Formula	Space group	Case	lab value	Theory	Result
orthorhombic Sc2Ni2Pb	Cmmm	(101) surface plane, ISPIN = 1	-	r2SCAN	surface energy 1.21 J/m2
orthorhombic Ce3Rh2Ga2	Pbcm	-	-	r2SCAN	formation energy -0.79 eV/atom
monoclinic SrCuTeF	P2_1/m	ISPIN = 1	-	r2SCAN	volume 20.7 Å³/atom
CaAg2S2	P-3m1	-	-	r2SCAN	formation energy -1.04 eV/atom
monoclinic ZnVP2S6	C2	-	-	r2SCAN+rVV10	density 3.13 g/cm³; energy above competing phases 15 meV/atom; cohesive energy 3.86 eV/atom
tetragonal In2SnSe	I-42d	(110) surface plane	-	r2SCAN+rVV10	ionization potential 4.73 eV
rhombohedral Sc6TeO12	R-3	-	-	r2SCAN	density 4.53 g/cm³; energy above competing phases -23 meV/atom; cohesive energy 6.52 eV/atom
orthorhombic inverse perovskite Sr3SiO	-	-	band gap = 0.84 eV (powder, diffuse reflectance)	HSE06	theoretical least direct gap 0.76 eV
half-Heusler YPdSb	F-43m	-	-	the RPA on a second structure type (on r2SCAN's orbitals)	relative energy of the ZrBeSi-type form by the RPA 134 meV per atom; absolute RPA energy difference from the ZrBeSi-type form 134 meV per atom
orthorhombic YMgCo2Ni2	Imm2	(100) surface plane	-	r2SCAN	work function 3.66 eV
orthorhombic Hf2Al3	Fdd2	-	-	the RPA on formation and cohesion (on r2SCAN's orbitals)	cohesive energy by the RPA 4.88 eV per atom; formation energy by the RPA -0.41 eV per atom
orthorhombic MgFe3O5	Cmcm	-	-	r2SCAN+U	gain of the lowest order found, collinear or not, over the try's own 0.0 meV per magnetic atom; gain of a non-collinear order with the crystal held 0.0 meV per magnetic atom; gain of a non-collinear order over the lowest collinear one 0.0 meV per magnetic atom; gain of a non-coplanar order over the lowest flat or collinear one 0.0 meV per magnetic atom; lead of the lowest order, collinear or not, over parallel spins 94 meV per magnetic atom; magnetisation with spins free to turn 0.00 T